DFT results

| Compound | Space group | System | Method | Remark | Result | experiment |
|---|---|---|---|---|---|---|
| monoclinic AlO(OH) (aluminium oxyhydroxide) | C2/m, #12 | - | DFT (r2SCAN) | - | shear modulus 73 GPa; modulus of elasticity 183 GPa | AlO(OH) (Pmn21): shear modulus = 145.2 GPa (single crystal, Brillouin scattering) |
| trigonal Ba4Pt2HfTiO12 | P-3m1, #164 | - | r²SCAN+rVV10 | - | D_calc 8.22 g/cm³; ΔE vs. competing phases -7 meV/atom; atomisation energy per atom 6.04 eV per atom | - |
| rhombohedral Sr2RuSi | R3m, #160 | - | r²SCAN+rVV10 | - | total magnetic moment per atom 0.00 μ_B/atom | - |
| rhombohedral Ag4Zn4Sn3O12 | R3m, #160 | elements: metals | DFT (r2SCAN) | - | lowest formation energy of an AB + BA antisite defect pair 1.76 eV | - |
| Al2S3 | Cc | (100) surface | DFT (r2SCAN) | may be polar | surface energy γ 0.66 J/m2 | - |
| FeOF | Pmc21 | - | r²SCAN+U | - | K0 59 GPa | - |
| monoclinic Y2Co2BeSi | C2/m, #12 | - | DFT (r2SCAN) | - | shear modulus 58 GPa; modulus of elasticity 147 GPa | - |
| monoclinic Cu4GeS4 | P21/c, #14 | (010)-oriented surface | DFT (r2SCAN) | - | surface energy γ 0.31 J/m2 | - |
| tetragonal Co15Ga17 | I4/mmm, #139 | - | DFT (r2SCAN) | - | D_calc 9.00 g/cm³; atomisation energy per atom 3.86 eV per atom; total DOS at the Fermi energy 0.248 per eV per atom | - |
| SbSF | Pna21 | neutral Sb vacancy, Sb-rich | r²SCAN+rVV10 | - | E_form 2.83 eV | - |
| K2MgNb2O4F6 | Fmm2 | (100) surface | r²SCAN+rVV10 | - | IE (semilocal DFT) 8.30 eV; electron affinity χ from a semilocal functional 5.79 eV | - |
| trigonal MgRu3 | P-3m1, #164 | (0001)-oriented surface | DFT (r2SCAN) | - | surface energy γ 0.85 J/m2 | - |
| triclinic Cu21Mn3Si3O12(PO4)5 | P1, #1 | - | hybrid DFT (HSE06) | - | theoretical bandgap 1.75 eV | - |
| orthorhombic MnAg5In2 | Pmm2, #25 | - | DFT (r2SCAN) | - | max. atomic moment 4.24 μ_B; magnetization 0.34 T; absolute DOS spin polarization at EF 4 %; energy by which FM order is favored over the best competing order 20 meV per magnetic atom | - |
| Hf2AlC MAX phase | P63/mmc, #194 | interstitial helium (He_i) | DFT (r2SCAN) | - | Eb of one added He atom -1.81 eV; partial atomic volume of a single added He atom 4.7 Å3; change in total cell magnetisation on addition of one helium atom 0.00 μ_B | - |
| tetragonal ScTaGe | I4/mmm, #139 | (001)-oriented surface | DFT (r2SCAN) | - | surface energy γ 1.01 J/m2 | - |